DFT results

monoclinic Rb5Ce2GdS8 (space group C2/m) | r2SCAN+rVV10 | bulk modulus B: 38 GPa
tetragonal Zr12Co15Al32 (space group P4/mmm) | GGA-PBEsol | V/N: 14.5 Å³/atom
KNaLa16Ge8Te9 (space group P3m1) | r²SCAN | magnetic moment per atom: 0.00 μB/atom
monoclinic CsLiGa2Te2Se2 (space group P2_1/m) | r2SCAN+rVV10 | V/N: 30.7 Å³/atom
rhombohedral NiMn2TiO6 (space group R-3) | r2SCAN+U | shear elastic modulus: 82 GPa | Young's modulus E: 214 GPa
monoclinic AgBO2 (space group Cc) | r2SCAN, without spin-orbit coupling, over all directions | average electron effective mass: 0.86 m_e
Cd15PbGe8Si8P32 (space group P2) | r2SCANh (remark: with spin-orbit coupling) | energy above the convex hull of competing phases: 21 meV/atom
triclinic GdPd15PSe31 (space group P1) | r2SCAN+rVV10 | heat of formation: -0.37 eV atom⁻¹
cubic Mg4Rh6PtAs6 (space group Im-3m) | r²SCAN | heat of formation: -0.68 eV atom⁻¹
orthorhombic ordered Mg0.2Zn0.8O(150) surface (space group Pna2_1) | r²SCAN | surface energy γ: 1.18 J/m^2
monoclinic Sr7ZnIr16O48 (space group Cm) | r²SCAN | heat of formation: -1.32 eV atom⁻¹
In2BiTe (space group R-3m), (10-14) surface | r2SCAN+rVV10 | E_vac − EF: 4.35 eV
tetragonal Li2U3V2O15 (space group I4_1/amd) | HSE | theoretical min. direct gap: 4.32 eV
BaSi (space group Cmcm) | r2SCAN+rVV10 | V/N: 31.1 Å³/atom [observed: volume 30.97 Å³/atom (diffraction)]
rhombohedral Sr2Ir3Ga (space group R-3m) | r²SCAN | bulk modulus B: 131 GPa
rhombohedral SiO2 (space group R-3m) | DD-r2SCANH | theoretical bandgap: 10.17 eV [observed: SiO2 (phase not stated): band gap 9.0 eV (indirect)]